{"compound": "hexagonal rhenium osmium nitride (Re2Os2N)", "space_group": "P63/mmc, #194", "method": "DFT-r2SCAN", "density [g/cm³]": 20.44, "cohesive energy [eV/atom]": 7.25, "states at Fermi level [per eV per atom]": 0.435}
{"compound": "DyAgSe2", "space_group": "P212121", "method": "DFT-HSE06", "remark": "4f levels left out", "calculated least direct gap [eV]": 1.99}
{"compound": "monoclinic calcium manganese chromium oxide (Ca2MnCrO6)", "space_group": "C2/m, #12", "method": "r2SCAN+U", "largest atomic moment [μB]": 2.53, "magnetisation [T]": 0.00}
{"compound": "monoclinic MnB2O4", "space_group": "C2/c, #15", "method": "r2SCAN+U", "bulk modulus [GPa]": 155}
{"compound": "hexagonal lithium fluoride (LiF)", "space_group": "P63/mmc, #194", "method": "r2SCAN+rVV10", "volume [Å³/atom]": 9, "experiment": "LiF (Fm-3m): volume 8.17 Å³/atom (diffraction)"}
{"compound": "monoclinic cesium cobalt chloride (CsCoCl4)", "space_group": "C2/c, #15", "method": "DFT-HSE06", "calculated least direct gap [eV]": 3.32}
{"compound": "monoclinic ordered Ta0.5Nb0.5SBr", "space_group": "Cm, #8", "method": "optB86b-vdW", "volume [Å³/atom]": 22}
{"compound": "triclinic Tl4Pb3P4S15", "space_group": "P1, #1", "method": "DFT-r2SCAN", "energy of formation [eV/atom]": -0.5}
{"compound": "hexagonal radium barium silver phosphide (Ra2BaAg3P3)", "space_group": "P-62m, #189", "method": "r2SCAN+rVV10", "volume [Å³/atom]": 27}
{"compound": "tetragonal Sr4CrOsTc2O12", "space_group": "P4/m, #83", "system": "transition: Curie", "method": "r2SCAN linear response", "Curie-Weiss temperature by linear response [K]": -869, "magnon bandwidth by linear response [meV]": 239}
{"compound": "monoclinic Rb2FeI2Br2", "space_group": "P2, #3", "method": "r2SCAN+U", "density [g/cm³]": 3.01, "energy above competing phases [meV/atom]": 35}
{"compound": "TlYSe2", "space_group": "P63/mmc", "method": "r2SCAN+rVV10", "energy to give off solid Se [eV per atom]": 1.88, "mass that the first step gives off as Se [%]": 8.8}
{"compound": "trigonal Eu2H2O", "space_group": "P-3m1, #164", "method": "DFT-r2SCAN", "energy of formation [eV/atom]": -1.6}
{"compound": "monoclinic ordered Hf0.4Zr0.6O2", "space_group": "C2/m, #12", "method": "DFT-r2SCAN", "density [g/cm³]": 8.03, "cohesive energy [eV/atom]": 7.58}
{"compound": "cubic thallium neptunium oxide (TlNpO3)", "space_group": "Pm-3m, #221", "method": "DFT-r2SCAN", "net moment [μB/atom]": 0.0}
{"compound": "monoclinic SiHS", "space_group": "P21/c, #14", "method": "DFT-r2SCAN", "density [g/cm³]": 1.78, "energy above competing phases [meV/atom]": 28, "cohesive energy [eV/atom]": 3.69}
{"compound": "orthorhombic Li2Ge2O5", "space_group": "Ccc2, #37", "method": "DFT-HSE06", "calculated least direct gap [eV]": 5.48}
{"compound": "monoclinic rubidium copper gold bromide (Rb2CuAuBr6)", "space_group": "C2/m, #12", "method": "HSEsol", "net moment [μB/atom]": 0.0}
{"compound": "trigonal ordered LiBa0.5Sr0.5Bi", "space_group": "P-3m1, #164", "method": "DFT-r2SCAN", "net moment [μB/atom]": 0.0}
{"compound": "MnIrGa", "space_group": "P3m1", "method": "DFT-PBE", "volume [Å³/atom]": 14}
{"compound": "tetragonal Be11SiB2C4", "space_group": "P-4m2, #115", "method": "r2SCAN+rVV10", "net moment [μB/atom]": 0.0}
{"compound": "TlLuMg3S5", "space_group": "P21/m", "method": "r2SCAN+rVV10", "volume [Å³/atom]": 20}
{"compound": "tetragonal lithium chromium selenide (Li2CrSe2)", "space_group": "I-42d, #122", "method": "r2SCAN+rVV10", "largest atomic moment [μB]": 3.45, "magnetisation [T]": 0.44, "size of the spin polarisation at Fermi level [%]": 100, "lead of parallel spins over the best other order [meV per magnetic atom]": 28}
{"compound": "tetragonal barium chromium chloride (BaCrCl4)", "space_group": "I41/a, #88", "method": "DFT-PBE", "largest atomic moment [μB]": 3.30, "magnetisation [T]": 0.00, "lead of parallel spins over the best other order [meV per magnetic atom]": -0.4}
{"compound": "orthorhombic RbCrClF2", "space_group": "Cmcm, #63", "method": "r2SCAN+U", "volume [Å³/atom]": 22}
{"compound": "hexagonal manganese molybdenum nitride (Mn2MoN3)", "space_group": "P63/mmc, #194", "method": "DFT-r2SCAN", "net moment [μB/atom]": 0.0}
{"compound": "cubic sodium tantalum selenide (Na3TaSe4)", "space_group": "I-43m, #217", "method": "HSEsol", "calculated least direct gap [eV]": 2.37, "density [g/cm³]": 4.66}
{"compound": "rhombohedral calcium thorium hydride (CaThH6)", "space_group": "R-3m, #166", "method": "DFT-r2SCAN", "net moment [μB/atom]": 0.0}
{"compound": "cubic NiIn2 intermetallic", "space_group": "Fm-3m, #225", "method": "DFT-r2SCAN", "volume [Å³/atom]": 20}
{"compound": "Ca3Cu2O4I2", "space_group": "I4/mmm", "system": "double counting: following, kelvin: 600", "method": "PBEsol+DMFT at 600 K, paramagnetic", "lasting local moment by DMFT [μB]": 0.8, "largest instantaneous local moment along one axis by DMFT [μB]": 0.91}
{"compound": "tetragonal barium lanthanum zinc oxide (BaLa2ZnO5)", "space_group": "I4/mcm, #140", "method": "DFT-r2SCAN", "density [g/cm³]": 6.74, "energy above competing phases [meV/atom]": -18, "cohesive energy [eV/atom]": 5.91}
{"compound": "L10 TiGa", "space_group": "P4/mmm", "method": "DFT-PBE", "density [g/cm³]": 6.20, "energy above competing phases [meV/atom]": -20, "cohesive energy [eV/atom]": 4.42, "states at Fermi level [per eV per atom]": 0.71}